DFT results

## tetragonal Ti$_3$SrBa$_2$O$_9$ [P4mm], (100)-plane biaxial strain: -1.5%
rigid-ion Morse (force field) results
V/N: 12.4 Å³ per atom

## trigonal MoW$_3$S$_2$Se$_6$ [P3m1]
GLLB-SC results
computed energy band gap: 0.75 eV

## tetragonal AgO [P4$_2$/mmc]
MACE-MPA-0 (machine-learned potential) results
E$_{form}$: -0.23 eV/atom
measured: Ag2O2 (P21/c): formation enthalpy = -5.8 kcal/mol (298 K)

## orthorhombic Al$_3$Ga [Cmmm]
DFT-PBEsol results
E$_{form}$: 0.01 eV/atom

## Gd2CuO4 [I4/mmm], -1% uniaxial strain along [001]
DFT-PBE results
average transverse strain: 0.135 %

## Hf6Ni16Sn6Ge [Fm-3m]
DFT-PBE results
largest single-site spin moment (m$_{max}$): 0.000 Bohr magnetons

## monoclinic Zn$_4$Hg$_3$MgS$_8$ [Pm], under uniaxial strain of +2.25% in the [100] direction
DFT-PBEsol results
m$_e$*: 0.11 m₀

## rhombohedral TiW$_4$ [R-3m]
DFT (LDA) results
density of electronic states g(E) within roughly 0.2 eV on either side of the Fermi level: 0.432 states/eV per atom

## orthorhombic FeZnNa$_2$F$_7$ [Ima2]
PBE+U results
V/N: 13.4 Å³ per atom

## zinc-blende BeS [F-43m], under uniaxial strain of -3% in the [001] direction, other dimensions fixed
DFT-r2SCAN results
orientationally averaged effective hole mass (harmonic average): 0.452 m₀
E$_{strained}$ − E$_{unstrained}$: 6.827 meV/atom
uniaxial stress (tension positive): -5.105 GPa

## hexagonal MoWS$_2$Se$_2$ [P-6m2], +1% equibiaxial strain in (0001), other strain components zero
PBE+D3(BJ) results
remark: doubtful
static ε$_r$: 13.5

## monoclinic Zn$_4$Se$_2$STe [Pm]
DFT-PBEsol results
lattice parameter a: 6.938 Å
b-axis length: 4.015 Å
c lattice constant: 6.942 Å
mass per unit volume: 5.270 g/cm3
nearest-neighbor distance averaged over all atoms: 2.408 Å
angle β between the conventional lattice vectors a and c: 109.3 °

## orthorhombic Al$_6$Zn$_3$Nb$_4$Si$_3$ [Pmm2]
DFT-PBEsol results
density of electronic states g(E) within roughly 0.4 eV on either side of the Fermi level: 0.274 states/eV per atom

## hexagonal TaSiC$_2$ [P6$_3$mc], under uniaxial strain of -1.5% in the [1-100] direction
DFT-PBEsol results
average transverse strain: 0.353 %

## trigonal Cd$_2$SSe [P3m1], at 2 GPa
GW (G0W0@PBEsol) results
computed minimum direct band gap: 1.470 eV

## GeSi2N4 [P21/m], +0.5% uniaxial strain along [001]
DFT-PBE results
V/N: 11.3 Å³ per atom

## cubic HgTe [F-43m]
DFT-PBEsol results
remark: doubtful
V/N: 34.5 Å³ per atom
measured: volume = 34.01 Å³/atom (diffraction)

## tetragonal InCo$_6$TlO$_8$ [I4/m]
DFT-r2SCAN results
net magnetic moment μ: 0.00 μB per atom

## orthorhombic HfSi$_2$O$_6$ [C222], at 4 GPa
rev-vdW-DF2 results
computed energy band gap: 5.67 eV

## hexagonal Gd2O3 [P-3m1]
DFT-PBE results
Hill-averaged shear modulus G$_H$: 40.06 GPa
E$_{Hill}$: 109.3 GPa
elastic tensor component C$_{11}$: 227.1 GPa
elastic tensor component C$_{12}$: 133.9 GPa
elastic tensor component C$_{13}$: 90.44 GPa
elastic tensor component C$_{33}$: 160.1 GPa
measured: Gd2O3 (monoclinic, C2/m): shear modulus = 58 GPa (polycrystal, 293 K, zero porosity, read from graph); Gd2O3 (phase not stated): Young's modulus = 124 GPa (ceramic, containing about 2% Tb, sintered at 1500 C)

## TiCoAgAl [P4mm]
DFT-PBE results
remark: doubtful
average v$_F$: 2.389 10⁵ m/s

## ThCr2Si2-type BaCo2As2 [I4/mmm], no spin
DFT-PBE results
energy difference ΔE relative to the calculation started from ferromagnetic (FM) order: 19.94 meV per Co atom

## rhombohedral GeSi$_3$ [R3m], (0001)-plane biaxial strain: -3%
PET-OMat-S (machine-learned potential) results
lowest zone-center optical phonon frequency (negative if imaginary): 90.13 1/cm

## orthorhombic TaBiPb$_2$O$_6$ [Amm2]
MACE-MPA-0 (machine-learned potential) results
V/N: 17.6 Å³ per atom

## rhombohedral CdHgSTe [R3m], (10-10)-plane biaxial strain: -0.75%
Stillinger-Weber (force field) results
V/N: 28.7 Å³ per atom

## hexagonal InY$_2$ [P6$_3$/mmc]
DFT-PBE results
density of electronic states g(E) within roughly 0.2 eV on either side of the Fermi level: 1.305 states/eV per atom

## hexagonal Nb$_2$TaCr$_3$C$_6$ [P-6]
PET-OMat-S (machine-learned potential) results
elastic tensor component C$_{44}$: 115.5 GPa

## tetragonal SnHf$_4$GeSi$_2$O$_{16}$ [P-4m2], under uniaxial strain of +1.6% in the [001] direction, other dimensions fixed
DFT-PBEsol results
uniaxial stress (tension positive): 6.204 GPa

## rhombohedral Ga$_3$AlO$_6$ [R3], (0001)-plane biaxial strain: +3%
GW (G0W0@PBE) results
computed minimum direct band gap: 4.170 eV
measured: Al0.5Ga1.5O3 (alloy, monoclinic beta, C2/m): band gap = 5.15 eV (film, XPS energy loss onset)

## monoclinic V$_2$MnCuS$_7$ [C2]
r²SCAN+rVV10 results
net magnetic moment μ: 0.37 μB per atom

## Sc6NiTe2 [P-62m], -2.4% uniaxial strain along [11-20]
LAK results
computed energy band gap: 0.00 eV
measured: unstrained Sc6NiTe2 (P-62m): band gap = 0 eV (a metal, no gap)

## orthorhombic Zn$_3$SeTe$_2$ [Cmc2$_1$], (001)-plane biaxial strain: +4.5%
DFT-PBE results
lattice parameter a: 4.446 Å
b-axis length: 23.04 Å
c lattice constant: 6.827 Å
mass per unit volume: 5.038 g/cm3
nearest-neighbor distance averaged over all atoms: 2.607 Å
shortest Te–neighbor distance in the first coordination shell: 2.652 Å